DFT results

Formula; Symmetry; Method; Remark; Result; experiment
Mn3RuN; Pm-3m; DFT (r2SCAN); -; "maximum magnetic moment on an individual atom 3.06 μB; μ_0M_s 0.00 T; Fermi-level spin polarization magnitude 0.0 %; energy change from FM to the most stable non-FM ordering -153 meV per magnetic atom"; -
Rb2CrCl6; I4/mmm; r2SCAN+rVV10; -; "maximum magnetic moment on an individual atom 1.97 μB; μ_0M_s 0.00 T; energy change from FM to the most stable non-FM ordering -2 meV per magnetic atom"; -
cubic double perovskite Ba2DyMoO6; -; DFT (r2SCAN); 4f moments left out; "maximum magnetic moment on an individual atom 0.53 μB; μ_0M_s 0.08 T; Fermi-level spin polarization magnitude 100 %; energy change from FM to the most stable non-FM ordering 18 meV per magnetic atom"; -
Sr10As9; R-3m; r2SCAN+rVV10; the magnetic order is undecided; "maximum magnetic moment on an individual atom 0.21 μB; μ_0M_s 0.02 T; Fermi-level spin polarization magnitude 56 %; energy change from FM to the most stable non-FM ordering 0.1 meV per magnetic atom"; -
Li2FeIO6; R-3; r2SCANh; -; "maximum magnetic moment on an individual atom 4.03 μB; μ_0M_s 0.00 T; energy change from FM to the most stable non-FM ordering -29 meV per magnetic atom"; -
Ti3Tc; Fm-3m; DFT (r2SCAN); -; "maximum magnetic moment on an individual atom 1.16 μB; μ_0M_s 0.52 T; Fermi-level spin polarization magnitude 14 %; energy change from FM to the most stable non-FM ordering 43 meV per magnetic atom"; -
Ba2UO4Se2; C2/m; DFT (r2SCAN); the magnetic order is undecided; "maximum magnetic moment on an individual atom 0.52 μB; μ_0M_s 0.00 T; Fermi-level spin polarization magnitude 0.0 %; energy change from FM to the most stable non-FM ordering -1 meV per magnetic atom"; -
CoNi2BeSi2; P-3m1; DFT (r2SCAN); -; "maximum magnetic moment on an individual atom 0.79 μB; μ_0M_s 0.00 T; Fermi-level spin polarization magnitude 0.0 %; energy change from FM to the most stable non-FM ordering -49 meV per magnetic atom"; -
NaCuMnS2; P3m1; r2SCAN+rVV10; -; "maximum magnetic moment on an individual atom 4.02 μB; μ_0M_s 0.00 T; energy change from FM to the most stable non-FM ordering -124 meV per magnetic atom"; -
tricobalt boride; Pnma; DFT (r2SCAN); -; "maximum magnetic moment on an individual atom 1.52 μB; μ_0M_s 1.34 T; Fermi-level spin polarization magnitude 62 %"; ordered moment = 1.116 μB (for Co, saturation magnetization), saturation moment per atom = 0.84 μB (Fe3C type, bulk magnetic measurements)
SrNiSb; P63/mmc; DFT (r2SCAN); -; "maximum magnetic moment on an individual atom 0.23 μB; μ_0M_s 0.04 T; Fermi-level spin polarization magnitude 58 %; energy change from FM to the most stable non-FM ordering 7.5 meV per magnetic atom"; -
CsScI3; P63/mmc; DFT (r2SCAN); -; "maximum magnetic moment on an individual atom 0.46 μB; μ_0M_s 0.00 T; energy change from FM to the most stable non-FM ordering -33.3 meV per magnetic atom"; -
AuCrS4; P2/m; DFT (r2SCAN); -; "maximum magnetic moment on an individual atom 2.69 μB; μ_0M_s 0.00 T; energy change from FM to the most stable non-FM ordering -24 meV per magnetic atom"; -
BaCaP2; R-3m; DFT (r2SCAN); -; "maximum magnetic moment on an individual atom 0.49 μB; μ_0M_s 0.00 T; Fermi-level spin polarization magnitude 0.0 %; energy change from FM to the most stable non-FM ordering -17 meV per magnetic atom"; -
Th3Pa2Sb4; P63/mcm; r2SCAN+rVV10; the magnetic order is undecided; "maximum magnetic moment on an individual atom 0.68 μB; μ_0M_s 0.00 T; Fermi-level spin polarization magnitude 0.0 %; energy change from FM to the most stable non-FM ordering -2 meV per magnetic atom"; -
CoCu; P4/mmm; DFT (r2SCAN); -; "maximum magnetic moment on an individual atom 1.97 μB; μ_0M_s 0.97 T; Fermi-level spin polarization magnitude 35 %; energy change from FM to the most stable non-FM ordering 62 meV per magnetic atom"; -